Simulation summary

When Li3IBr2 (Cmc21) is calculated with HSE06, the calculated band gap is 5.60 eV.

When PbMoO4 (I41/a) is measured, the density is 6.8 g/cm³ (wulfenite, given as specific gravity). When wulfenite (PbMoO4) (I41/a) is calculated with HSE06, the calculated smallest direct band-gap energy E_g,dir is 4.12 eV, the mass density is 6.70 g/cc and the energy relative to competing phases is -75 meV atom⁻¹.

We ran HSE06 on Sr2SiAs2F2 (P-4m2) and found that its calculated band gap is 0.67 eV.

Experimentally, AlPO4 (P3221) has a volume of 12.88 Å³/atom (298 K, diffraction). We ran r2SCAN+rVV10 on AlPO4 (C2221) and found that its atomic volume is 13.7 Å³/atom.

We ran r2SCAN+rVV10 on ScNaS2 (R-3m) (remark: without LO-TO splitting) and found that its ω_max(Γ) is 348 1/cm.

We ran r2SCAN+rVV10, for the best-conducting or the mean polarisation on ScRbBr3 (P63/mmc) and found that its photon energy at which the imaginary part of the interband dielectric function reaches 1 (highest-conductivity polarization or polarization average) is 0.35 eV and its lowest plasmon energy ħω_p (highest-conductivity or averaged polarization) is 1.75 eV.

We ran r2SCAN on NaPt4In4 (R-3m) and found that its mass density is 12.27 g/cc, its energy relative to competing phases is 96 meV atom⁻¹, its cohesion energy is 4.21 eV/atom and its DOS at the Fermi level is 0.39 per eV per atom.

We ran r2SCAN+rVV10 on SrTl4I6 (P4/mnc) and found that its calculated band gap is 2.30 eV.